isoferroplatinum (FePt3): calculated and measured properties

### Density
| source | value | notes |
|---|---|---|
| experiment | 18.42 g/cm³ | isoferroplatinum, calculated from X-ray cell |
| experiment | 18.41 g/cm³ | isoferroplatinum, calculated from X-ray cell |
| PBEsol | 18.59 g/cm³ | calculated |
| r2SCAN | 18.17 g/cm³ | calculated |
| PBE | 17.88 g/cm³ | calculated |

### Formation energy
| source | value | notes |
|---|---|---|
| experiment | -82.6 kJ/mol, or -0.214 eV per atom | formation enthalpy, give or take 0.024 |
| experiment | -82.78 kJ/mol, or -0.2145 eV/atom | formation enthalpy, high-temperature direct synthesis calorimetry |
| PBEsol | -0.192 eV/atom | calculated |
| MACE-MPA-0 (a learned potential that was trained on PBE), at its own relaxed structure and not DFT's | -0.207 eV/atom | calculated |
| BEEF-vdW, with its ensemble's spread | -0.213 eV/atom | calculated |
| revPBE+D3 | -0.195 eV/atom | calculated |
| HSE06, corrected for spin-orbit coupling | -0.424 eV/atom | calculated |
| PW91 | -0.225 eV/atom | calculated |
| PBE | -0.216 eV/atom | calculated |
| B3LYP | -0.388 eV/atom | calculated |
| HSE06 | -0.442 eV/atom | calculated |
| BEEF-vdW | -0.213 eV/atom | calculated |
| LDA | -0.13 eV/atom | calculated |
| r²SCAN+D3 | -0.291 eV/atom | calculated |
| PBE+D3 | -0.197 eV/atom | calculated |
| r2SCAN | -0.299 eV/atom | calculated |

### Lattice constant a
| source | value | notes |
|---|---|---|
| experiment | 3.87 Å | L1_2 |
| experiment | 3.858 Å | AuCu3 I type (L1_2) |
| experiment | 3.866 Å | X-ray powder diffraction |
| HSE06+D3 | 3.844 Å | calculated |
| revTPSS | 3.856 Å | calculated |
| revPBE+D3 | 3.847 Å | calculated |
| r²SCAN0 | 3.879 Å | calculated |
| r2SCAN | 3.889 Å | calculated |
| PBE0 | 3.893 Å | calculated |
| B3LYP | 3.954 Å | calculated |
| LDA | 3.822 Å | calculated |
| r²SCAN+D3 | 3.867 Å | calculated |
| PBE | 3.905 Å | calculated |
| PBE+D3 | 3.865 Å | calculated |
| r²SCAN-L | 3.91 Å | calculated |
| HSE06 | 3.892 Å | calculated |
| PBEsol | 3.855 Å | calculated |